First-principles data

Crystal  Space group  expt.  Theory  Remark  Theoretical band gap [eV]
Ag2HfI2Cl4  P2/c  -  r2SCAN+rVV10  -  1.71
HfGe<sub>2</sub>O<sub>6</sub>  P-31m, #162  -  G0W0 with spin-orbit coupling  -  6.44
Li2Ba2Sr2Sc2HfO8Te2  I4/mmm  -  HSE06  -  3.26
Zn<sub>3</sub>Pt  Cm, #8  -  r2SCAN  -  0.00
La<sub>7</sub>O<sub>8</sub>Te<sub>2</sub>  I4/mmm, #139  -  r2SCAN+D4  -  0.00
N<sub>3</sub>H<sub>12</sub>MgZn<sub>4</sub>In<sub>2</sub>F<sub>15</sub>  C2, #5  -  r2SCAN  -  3.90
AlBiBa<sub>2</sub>O<sub>6</sub>  R-3m, #166  -  HSE06  -  2.48
PaCrO<sub>5</sub>  Pbcm, #57  -  r2SCAN  -  1.25
titanium disilicide  I4/mmm, #139  TiSi2 (Fddd): band gap = 0 eV (a metal, no gap)  HSE06  -  0.00
Mo<sub>4</sub>Dy<sub>2</sub>LiKO<sub>16</sub>  C2/c, #15  -  HSE06  4f levels left out  4.61
CrMg<sub>2</sub>O<sub>5</sub>  C2/m, #12  -  HSE06  -  3.23
GaInNa<sub>2</sub>Te<sub>4</sub>  I-42m, #121  -  HSE06  -  1.12